Computed values

Within PBE+D3, sursassite (Mn2Al3Si3O11(OH)3) (remark: D3 may have made this false) is found to have an effective isotropic shear modulus μ of 77.6 GPa, a polycrystalline Young's modulus E of 196 GPa, an isotropic Poisson ratio ν of 0.262, an elastic constant C11 of 218 GPa, an elastic constant C12 of 89.9 GPa and an elastic constant C13 of 81.8 GPa.
Experimentally, CoPt3 (Pm-3m) has a C11 of 297 GPa (L12 ordered (Cu3Au type), single crystal, 300 K, inelastic neutron scattering). L12 CoPt3 was studied in revPBE, where its effective isotropic shear modulus μ equals 86.8 GPa, its polycrystalline Young's modulus E equals 230 GPa, its isotropic Poisson ratio ν equals 0.325, its elastic constant C11 equals 305 GPa, its elastic constant C12 equals 175 GPa and its elastic constant C13 equals 175 GPa.
Experiment gives Co (P63/mmc) a shear modulus of 75 GPa, a Young's modulus of 209 GPa (298 K), a Poisson's ratio of 0.31 (hexagonal), a C11 of 307.1 GPa (hcp, single crystal, 298 K), a C12 of 165 GPa (single crystal, 300 K) and a C13 of 103 GPa (single crystal, 298 K). hcp Co in P63/mmc was studied in DFT (PBE), where its effective isotropic shear modulus μ equals 105 GPa, its polycrystalline Young's modulus E equals 270 GPa, its isotropic Poisson ratio ν equals 0.290, its elastic constant C11 equals 362 GPa, its elastic constant C12 equals 171 GPa and its elastic constant C13 equals 114 GPa.
Measurements on GaP (F-43m) find a shear modulus of 55.3 GPa (isotropic average of measured elastic constants), a Young's modulus of 140 GPa, a Poisson's ratio of 0.31 (single crystal), a C11 of 141.2 GPa (zincblende, single crystal, 300 K, n-type, 1-8e16 cm-3) and a C12 of 62.53 GPa (zincblende, single crystal, 300 K, n-type, 1-8e16 cm-3). Within MS2, zinc blende gallium phosphide in #216 is found to have an effective isotropic shear modulus μ of 56.9 GPa, a polycrystalline Young's modulus E of 140 GPa, an isotropic Poisson ratio ν of 0.229, an elastic constant C11 of 139 GPa, an elastic constant C12 of 59.3 GPa and an elastic constant C13 of 59.3 GPa.
When NbC (Fm-3m) is measured, the shear modulus is 188 GPa (B1, 300 K), the Young's modulus is 455 GPa (nanoindentation), the Poisson's ratio is 0.21 (fcc), the C11 is 620 GPa (rock salt, single crystal) and the C12 is 200 GPa (rock salt, single crystal). rock-salt NbC in Fm-3m was studied in optB86b-vdW, where its effective isotropic shear modulus μ equals 210 GPa, its polycrystalline Young's modulus E equals 514 GPa, its isotropic Poisson ratio ν equals 0.224, its elastic constant C11 equals 691 GPa, its elastic constant C12 equals 120 GPa and its elastic constant C13 equals 120 GPa.
In experiments on Cr2AlC (P63/mmc), the shear modulus is 116 GPa (211 MAX phase), the Young's modulus is 288 GPa and the Poisson's ratio is 0.2. Within LAK, chromium aluminum carbide MAX phase is found to have an effective isotropic shear modulus μ of 117 GPa, a polycrystalline Young's modulus E of 272 GPa, an isotropic Poisson ratio ν of 0.161, an elastic constant C11 of 285 GPa, an elastic constant C12 of 45.6 GPa and an elastic constant C13 of 61.4 GPa.
When LaPO4 (P21/c) is measured, the shear modulus is 58 GPa (polycrystal), the Young's modulus is 133 GPa (monazite) and the Poisson's ratio is 0.28 (monazite). lanthanum phosphate in #14 was studied in DFT (r2SCAN), where its effective isotropic shear modulus μ equals 53.5 GPa, its polycrystalline Young's modulus E equals 139 GPa, its isotropic Poisson ratio ν equals 0.300, its elastic constant C11 equals 252 GPa, its elastic constant C12 equals 74.2 GPa and its elastic constant C13 equals 71.2 GPa.
BaMn2P2 in #139 was studied in DFT (LDA), where its effective isotropic shear modulus μ equals 49.9 GPa, its polycrystalline Young's modulus E equals 128 GPa, its isotropic Poisson ratio ν equals 0.286, its elastic constant C11 equals 163 GPa, its elastic constant C12 equals 70.7 GPa and its elastic constant C13 equals 80.7 GPa.
In the lab, Tl (P63/mmc) shows a shear modulus of 2.75 GPa (hcp), a Young's modulus of 8 GPa (298 K), a Poisson's ratio of 0.45 (α-Tl, hcp), a C11 of 40.8 GPa (hexagonal, single crystal, 298 K, adiabatic), a C12 of 35.4 GPa (single crystal, 300 K) and a C13 of 29.9 GPa (α-Tl, hcp). thallium in #194 was studied in r2SCANh, where its effective isotropic shear modulus μ equals 8.41 GPa, its polycrystalline Young's modulus E equals 23.3 GPa, its isotropic Poisson ratio ν equals 0.385, its elastic constant C11 equals 41.2 GPa, its elastic constant C12 equals 29.4 GPa and its elastic constant C13 equals 26.2 GPa.
Measurements on NiO (Fm-3m) find a shear modulus of 90.8 GPa (at 298 K, from the elastic constants), a Young's modulus of 231.9 GPa (single crystal, 298 K), a Poisson's ratio of 0.28 (single crystal, 298 K), a C11 of 270 GPa and a C12 of 125 GPa. Within r2SCAN0, nickel(II) oxide in #225 is found to have an effective isotropic shear modulus μ of 119 GPa, a polycrystalline Young's modulus E of 305 GPa, an isotropic Poisson ratio ν of 0.276, an elastic constant C11 of 422 GPa, an elastic constant C12 of 129 GPa and an elastic constant C13 of 129 GPa.
In experiments on Y2O3 (Ia-3), the shear modulus is 65.5 GPa (cubic, polycrystal, 298 K, resonance), the Young's modulus is 173 GPa, the Poisson's ratio is 0.3 (polycrystal, 99.99% dense, ultrasonic pulse-echo), the C11 is 223.6 GPa (single crystal, 295 K, Brillouin spectroscopy) and the C12 is 112.4 GPa (single crystal, 295 K, Brillouin spectroscopy). cubic Y2O3 in Ia-3 was studied in PBE0, where its effective isotropic shear modulus μ equals 68.1 GPa, its polycrystalline Young's modulus E equals 177 GPa, its isotropic Poisson ratio ν equals 0.302, its elastic constant C11 equals 226 GPa, its elastic constant C12 equals 111 GPa and its elastic constant C13 equals 111 GPa.
Within DFT (r2SCAN), Na3Li(SO4)2·6H2O in #161 is found to have an effective isotropic shear modulus μ of 16.0 GPa, a polycrystalline Young's modulus E of 41.6 GPa, an isotropic Poisson ratio ν of 0.297, an elastic constant C11 of 57.7 GPa, an elastic constant C12 of 23.9 GPa and an elastic constant C13 of 21.5 GPa.